Calculated properties

[r2SCAN meta-GGA] monoclinic ordered ZnYCuAs₁.₅P₀.₅ (Cm, no. 8): ρ_calc = 6.036 g/cc, average nearest-neighbour interatomic distance = 2.527 angstrom, a = 15.06 angstrom, unit-cell edge length b = 4.061 angstrom, c-axis length = 7.031 angstrom, conventional-cell β = 117.8 degrees
[DFT (PBEsol)] trigonal ScGeIO₆ (P312, no. 149): mean atomic volume = 12.9 A^3/atom
[optB88-vdW] tetragonal InSn (P4/mmm, no. 123): DOS within ~0.2 eV of EF = 0.558 states/eV per atom, mean magnitude of the group velocity on the Fermi surface = 10.31 10⁵ m/s
[HSE06 hybrid DFT] rhombohedral YPdCu₄ (R3m, no. 160), in the unit cell of YPdAu₄: calculated energy gap = 0.00 eV
[r2SCAN meta-GGA] cubic cadmium oxide (CdO) (Fm-3m, no. 225), ε_biax = +0.8% in the (001) plane: strain energy per atom = 1.088 meV/atom, avg. in-plane stress (+ = tension) = 1.640 GPa, DOS within ~0.2 eV of EF = 0.053 states/eV per atom
[MS-PBEl] delafossite cuprous aluminate (R-3m, no. 166): mean atomic volume = 10.1 A^3/atom; vs measured: volume 10.04 Å³/atom (diffraction)
[HSE06 hybrid DFT] Mg2ScSn (P4/mmm): DOS within ~0.2 eV of EF = 0.293 states/eV per atom, mean magnitude of the group velocity on the Fermi surface = 8.022 10⁵ m/s
[DFT (PBEsol)] SrIn2Se4 (I422): harmonic mean of the directional hole effective masses = 0.664 mₑ, VRH shear modulus G = 17.75 GPa, aggregate Young's modulus Y (VRH) = 44.74 GPa, elastic stiffness coefficient c11 = 46.78 GPa, elastic stiffness coefficient c12 = 20.34 GPa
[r2SCAN meta-GGA] B2 TiCo (Pm-3m), +6.75% shear strain between [001] and [110]: DOS within ~0.2 eV of EF = 0.615 states/eV per atom, mean magnitude of the group velocity on the Fermi surface = 4.135 10⁵ m/s, electron spin polarization in an energy window around EF = 65.91 %, largest single-site spin moment (m_max) = 1.373 μB, strain energy per atom = 17.26 meV/atom, shear stress τ = 6.074 GPa
[DFT-LDA] rhombohedral Cs₂K₂ZnSb₂ (R-3m, no. 166): elastic stiffness coefficient c13 = 6.22 GPa, elastic stiffness coefficient c33 = 38.07 GPa, elastic stiffness coefficient c44 = 4.61 GPa, Hill-averaged Poisson ratio = 0.299, speed of sound (longitudinal, polycrystalline) = 2.636 km/s, S-wave velocity of the polycrystalline material = 1.412 km/s
[WC] L12 TiAl3 (Pm-3m), +1% biaxial strain in the (001) plane: DOS within ~0.2 eV of EF = 0.602 states/eV per atom, mean magnitude of the group velocity on the Fermi surface = 5.118 10⁵ m/s, strain energy per atom = 1.828 meV/atom, avg. in-plane stress (+ = tension) = 2.132 GPa
[r2SCAN meta-GGA] MgZnO2 (P3m1), +3% uniaxial strain along [0001]: a = 3.233 angstrom, c-axis length = 5.284 angstrom, ρ_calc = 4.225 g/cc, average nearest-neighbour interatomic distance = 1.977 angstrom, min. Zn–1NN distance = 1.989 angstrom, maximum first-shell Zn–neighbour separation r_max = 1.991 angstrom
[DFT (PBEsol)] cubic magnesium orthogermanate (Mg₂GeO₄) (Fd-3m, no. 227), ε_biax = -2% in the (001) plane: lowest ω_opt(Γ) (< 0 if imaginary) = 198.5 cm-1, direction-averaged optical dielectric constant = 3.418, orientationally averaged refractive index in the long-wavelength limit = 1.849, double refraction (ne − no) = 0.021; vs measured: unstrained Mg2GeO4 (spinel, Fd-3m): refractive index 1.768 (at 589 nm)
[HSE06 hybrid DFT] Cd2Br5Cl (C2): calculated energy gap = 3.51 eV
[HSE06+D3(BJ)] monoclinic Au₄H₄SeS₃ (Cm, no. 8), ε_biax = -1.6% in the (100) plane: calculated energy gap = 2.20 eV
[DFT (PBEsol)] rock salt titanium nitride, +1.5% biaxial strain parallel to (001), zero out-of-plane strain: DOS within ~0.2 eV of EF = 0.417 states/eV per atom, mean magnitude of the group velocity on the Fermi surface = 7.094 10⁵ m/s, directionally averaged bare plasma frequency = 7.713 eV, ωp (basal plane) = 7.661 eV, c-axis unscreened plasma energy = 7.816 eV, orientationally averaged ρλ figure of merit = 6.079 10⁻¹⁶ Ω m²; vs measured: unstrained TiN (Fm-3m): plasma energy 7 eV
[MACE-MPA-0 (machine-learned potential)] rhombohedral NiZrO₃ (R-3, no. 148): lowest ω_opt(Γ) (< 0 if imaginary) = 153.7 cm-1
[DFT (PBEsol)] tetragonal Mg₃PtAu₂ (P4/mmm, no. 123): lowest ω_opt(Γ) (< 0 if imaginary) = 60.57 cm-1, ab-plane electron-phonon resistivity at 300 K = 6.340 μΩ-cm, ρc (phonon-limited, 300 K) = 7.720 μΩ-cm, electron-phonon coupling constant λ = 0.320, electron mean free path at 300 K = 16.36 nm
[HISS] PdAgZn2 (Fm-3m): mean atomic volume = 14.9 A^3/atom
[DD-RSH-CAM] ZnAl2S4 (P-42m): calculated minimum direct band gap = 4.609 eV
[HSE06 hybrid DFT] orthorhombic BaMgSe₂ (Pmmn, no. 59): calculated energy gap = 2.86 eV
[DFT-LDA] NaSbS3 (Cmc21): E_form = -0.56 eV atom⁻¹
[Stillinger-Weber (force field)] trigonal Zn₃S₂Te (P3m1, no. 156): lowest ω_opt(Γ) (< 0 if imaginary) = 68.46 cm-1
[r²SCAN+D3(BJ)-ATM+SOC] orthorhombic ordered Ta₀.₅Nb₀.₅W (Immm, no. 71): DOS within ~0.4 eV of EF = 0.735 states/eV per atom